Computed values

Hf6Ir16Si7 (Fm-3m, No. 225); r2SCAN meta-GGA; mean atomic volume: 15.0 A^3/atom
Na2Mn5As4 (R-3m, No. 166), transition: Curie; r2SCAN fit to orders; magnon bandwidth W from a fit to the energies of magnetic configurations: 88 meV
Na2HgSe2 (P3m1, No. 156); r2SCAN+rVV10; K0: 32 GPa
TiAs2Se2S3 (C2, No. 5); vdW-DF-cx; exfoliation energy: 25.2 meV/Å^2
Cs2NaCrF5 (I4/mmm); r2SCAN+U+rVV10; magnetic moment: 0.00 Bohr magnetons per atom
sodium beryllium borate fluoride (C2, No. 5); HSE06 hybrid DFT; calculated band gap: 8.15 eV
GdPtCd (P-62m); r2SCAN meta-GGA; mean atomic volume: 21.9 A^3/atom
perovskite barium metastannate; HSE06 hybrid DFT; calculated band gap: 2.61 eV; vs expt.: band gap = 3.17 eV (cubic perovskite, single crystal, 5 K, optical absorption)
Ta2Os5IrB (P4/nmm); r2SCAN meta-GGA; K0: 352 GPa
silver tetrachloroaurate (P21/c, No. 14); rev-vdW-DF2; magnetic moment: 0.00 Bohr magnetons per atom
delafossite copper(I) gallium oxide; r2SCANh; magnetic moment: 0.00 Bohr magnetons per atom
Eu2SeF2 (P-3m1, No. 164); r2SCAN meta-GGA; E_form: -3.35 eV per atom